DFT results

double perovskite NaLaMgTeO6
functional: HSE06+D3
mean atomic volume: 11.7 A^3/atom

monoclinic AgC6O2N2H5S in P21/c
functional: r²SCAN+D4
K0: 22 GPa

monoclinic Mg-In compound Mg2In5 in C2/c
functional: RPBE
remark: +0.37 eV on another face
DFT-RPBE adsorption energy E_ads of N: -0.18 eV

monoclinic Cu2Al2TeSe3 in C2
functional: derived from a search for surface states (r²SCAN)
remark: may differ on a face or cut of like energy
surface-to-bulk band gap ratio (semilocal DFT): 100 %

tetragonal PrCuAsO in P4/nmm
functional: HSE06
mass per unit volume: 6.91 g/cm^3
signed distance to the hull of all other phases (positive above): 33 meV atom⁻¹

Hf2SnC MAX phase
functional: r2SCAN
mean atomic volume: 17.3 A^3/atom

MoSi2-type Zr2Pd in I4/mmm
functional: r2SCAN
mean atomic volume: 20.0 A^3/atom
experiment: volume 19.87 Å³/atom (diffraction)

cubic Zr7Te (zirconium telluride) in Fm-3m
functional: r2SCAN
mass per unit volume: 7.03 g/cm^3
signed distance to the hull of all other phases (positive above): 108 meV atom⁻¹
E_coh per atom: 5.44 eV per atom
N(EF): 0.98 per eV per atom

rhombohedral PbBi2Te4 (lead bismuth telluride) in R-3m
functional: the study of doping limits (r²SCAN+rVV10, against HSE06's band edges)
p-type doping limit relative to the valence band maximum: 0.15 eV
n-type doping limit below the CBM: 0.25 eV

monoclinic Pd5B2 (palladium boride) in C2/c, (110) slab
functional: r2SCAN
work function Φ: 4.57 eV

hexagonal SrTaSe3 (strontium tantalum selenide) in P63/mmc
functional: r²SCAN+rVV10
net magnetization: 0.00 μ_B/atom

monoclinic Pt-Ag compound PtAg5 in C2/m
functional: r2SCAN
K0: 125 GPa